{"compound": "ordered Mg0.5Hg0.5O", "space_group": "R-3m", "system": "uniaxial strain ∥ [1-100]: +2%", "method": "r2SCAN meta-GGA", "remark": "without LO-TO splitting", "highest zone-center phonon [cm-1]": 676}
{"compound": "AuInSe4", "space_group": "C2/m", "method": "HSE06 hybrid DFT", "remark": "doubtful: it relaxed to a cell whose proportions differ from the given one's by over 8%", "computed band gap [eV]": 0.00}
{"compound": "ZrS2", "space_group": "P6_3mc", "system": "uniaxial ε_[0001] = +3.6%, ε⊥ = 0", "measured": "unstrained ZrS2 (phase not stated): band gap = 1.68 eV (indirect)", "method": "DD-r2SCANH", "remark": "doubtful: the step to a band edge, which was taken from another method's bands, may not hold here", "computed band gap [eV]": 2.08}
{"compound": "Hg3Zn3Se2S2Te2", "space_group": "Cm", "method": "Stillinger-Weber (force field)", "volume [Å³/atom]": 26.2}
{"compound": "ordered PbSnS0.5Se1.5", "space_group": "Pmm2", "system": "uniaxial strain ∥ [010]: -1.5%", "method": "r2SCAN meta-GGA", "energy relative to the unstrained cell [meV/atom]": 2.652, "uniaxial stress, positive in tension [GPa]": -2.088}
{"compound": "WSSe", "space_group": "P-3m1", "system": "under biaxial strain of -0.8% in the (0001) plane", "measured": "WSSe (P3m1): optical gap = 1.84 eV (film, 1 layer, photoluminescence band centre)", "method": "evGW0@r2SCAN", "computed band gap [eV]": 1.38}
{"compound": "ordered Cs0.5K0.5LiTe", "space_group": "P-3m1", "method": "DFT (PBEsol)", "electron effective mass [m_e]": 0.25}
{"compound": "NaTaSe2", "space_group": "P-6m2", "method": "WC", "volume [Å³/atom]": 20.1}